First-principles data

## Al2 As2 In2 P1 Sb1 [Pm], (100)-plane biaxial strain: +2%
GGA-PBE results
length of lattice vector a: 5.890 Å
cell parameter along the b axis: 4.336 Å
unit cell dimension c: 8.680 Å
density: 4.391 g/cc
average nearest-neighbor distance: 2.540 Å
shortest P nearest-neighbour distance: 2.428 Å

## Al2 Pt1 Ta1 [Pmc2$_1$], -1% axial strain in the [001] direction
GGA-PBEsol results
length of lattice vector a: 4.533 Å
cell parameter along the b axis: 5.704 Å
unit cell dimension c: 4.813 Å
density: 11.48 g/cc
average nearest-neighbor distance: 2.704 Å
shortest Ta nearest-neighbour distance: 2.732 Å

## F2 Ge1 [P2$_1$2$_1$2$_1$]
rev-vdW-DF2 results
length of lattice vector a: 4.578 Å
cell parameter along the b axis: 5.205 Å
unit cell dimension c: 7.946 Å
density: 3.881 g/cc
average nearest-neighbor distance: 1.907 Å
shortest F nearest-neighbour distance: 1.901 Å
measured: a = 4.682, b = 5.158, c = 8.312 Å (diffraction, on the paper's own axes), density = 3.64 g/cm³ (orthorhombic, 298 K)

## Si [C2/m], +1.6% biaxial strain in the (001) plane
GGA-PBEsol results
length of lattice vector a: 14.04 Å
cell parameter along the b axis: 3.908 Å
unit cell dimension c: 6.268 Å
density: 2.185 g/cc
average nearest-neighbor distance: 2.347 Å
shortest Si nearest-neighbour distance: 2.317 Å
measured: unstrained Si (cubic, Fd-3m): density = 2.328 g/cm³ (300 K)

## Al1 Fe2 Mn1 [I4/mmm], pressure: 12 GPa
GGA-PBEsol results
length of lattice vector a: 3.898 Å
unit cell dimension c: 5.500 Å
density: 7.694 g/cc
average nearest-neighbor distance: 2.385 Å
shortest Mn nearest-neighbour distance: 2.385 Å
maximum distance from Mn to its first-shell neighbors: 2.385 Å

## La1 Na1 O6 Zr2 [Imm2], -1% axial strain in the [010] direction
GGA-PBEsol results
length of lattice vector a: 5.791 Å
cell parameter along the b axis: 7.979 Å
unit cell dimension c: 5.748 Å
density: 5.506 g/cc
average nearest-neighbor distance: 2.135 Å
shortest Zr nearest-neighbour distance: 2.057 Å

## Hg2SeTe [R3m]
GGA-PBEsol results
length of lattice vector a: 4.474 Å
unit cell dimension c: 21.90 Å
density: 7.974 g/cc
average nearest-neighbor distance: 2.695 Å

## Ni3 O4 Zn1 [Pm-3n]
GGA-PBE results
length of lattice vector a: 5.356 Å
density: 6.604 g/cc
average nearest-neighbor distance: 1.947 Å